TiCuGa (space group P6₃/mmc, No. 194) / r2SCAN / bulk modulus 136 GPa
ZnFe₂TcO₆ (space group R3, No. 146) / r2SCAN / gain of a non-collinear order over the lowest collinear one 0.0 meV per magnetic atom / gain of a non-collinear order with the crystal held 0.0 meV per magnetic atom / gain of a non-coplanar order over the lowest flat or collinear one 0.0 meV per magnetic atom / gain of the lowest order found, collinear or not, over the try's own 0.0 meV per magnetic atom / net moment per magnetic atom with spins free to turn 1.00 μB / magnetisation with spins free to turn 0.34 T
Fe2(OH)2F4·3H2O (space group C2) / r2SCAN+U+rVV10 / volume 9.0 Å³/atom
kesterite Cu₂ZnSiTe₄ / r2SCAN+rVV10 / energy above competing phases 6 meV/atom
MoPt₂Si₃ (space group Pmc2₁, No. 26) / r2SCAN / density 10.73 g/cm³ / energy above competing phases -13 meV/atom / cohesive energy 5.81 eV/atom / states at Fermi level 0.18 per eV per atom
CsSrThF₇ (space group Amm2, No. 38) / HSE06 / net magnetic moment 0.00 μB/atom
Bi₂GaAlO₆ (space group Cm, No. 8) / r2SCAN+rVV10 / net magnetic moment 0.00 μB/atom
SrPbLuTaO₆ (space group R3, No. 146) / HSE06 / calculated least direct gap 4.92 eV
YZnGe (space group P63/mmc) / r2SCAN / shear modulus 62 GPa / Young's modulus 149 GPa
CdAs2Te4 (space group R-3m) / r2SCAN / formation energy -0.09 eV/atom
Na₂CoTiO₄ (space group P2/c, No. 13), element: Na / r2SCAN / mean binding energy of the Na 3.01 eV per atom / mean voltage for removing all the Na 3.01 V / swelling with the Na, against the emptied crystal 28.9 % / energy above rivals with all the Na removed 187 meV per atom / specific energy as a cathode for Na 744 Wh/kg
RbLuMg₃Se₅ (space group P3m1, No. 156) / G0W0 from r2SCAN / least direct gap by G0W0 from r2SCAN 4.00 eV / excess of the least direct gap over the band gap by G0W0 from r2SCAN 0.00 eV
CaCo₁₂B₆ (space group R3̄m, No. 166) / r2SCAN / formation energy -0.19 eV/atom
KCuGaF6 (space group P-421m), element: Cu / PBEsol+U+V (U and V by linear response) / largest moment of an atom by PBEsol+U+V 0.79 μB
CsBiF₆ (space group Fm3̄m, No. 225) / r2SCAN / density 3.05 g/cm³ / energy above competing phases 38 meV/atom / cohesive energy 3.40 eV/atom
RbNaCoO(PO4) (space group P21/m) / r2SCAN / net magnetic moment 0.00 μB/atom
Pb₄Br₅Cl₃ (space group Pm, No. 6) / r2SCAN+rVV10 / volume 27.9 Å³/atom
CuCo₂S₃ (space group Imm2, No. 44) / r2SCAN / density 4.44 g/cm³ / energy above competing phases 32 meV/atom / cohesive energy 4.14 eV/atom / states at Fermi level 0.66 per eV per atom
ScZr2Ni9 (space group R-3m) / r2SCAN / net magnetic moment 0.00 μB/atom
P₄S₆ (space group P2₁/m, No. 11) / r2SCAN+D4 / formation energy -0.20 eV/atom; vs experiment: P2S3 (phase not stated): formation enthalpy = -19.2 kcal/mol (relative to white phosphorus)
LaMoBO₆ (space group P2₁, No. 4) / r2SCAN+rVV10 / volume 12.7 Å³/atom; vs experiment: LaMoBO6 (P21/c): volume = 12.84 Å³/atom (173 K, diffraction)
NaLiSe (space group Pnma, No. 62) / r2SCAN+rVV10 / density 3.14 g/cm³ / energy above competing phases -20 meV/atom / cohesive energy 3.17 eV/atom
Cs₂AgMoCl₆ (space group Fm3̄m, No. 225), kelvin: 600 / PBEsol+DMFT on the frontier bands at 600 K, paramagnetic / paramagnet's gap by DMFT on the frontier bands 4.4 eV / paramagnet's lasting local moment along one axis by DMFT on the frontier bands 3 μB / instantaneous local moment along one axis by DMFT on the frontier bands 3 μB
Rb₂K₂PtH₄ (space group I4/mmm, No. 139) / HSE06 / calculated band gap 1.80 eV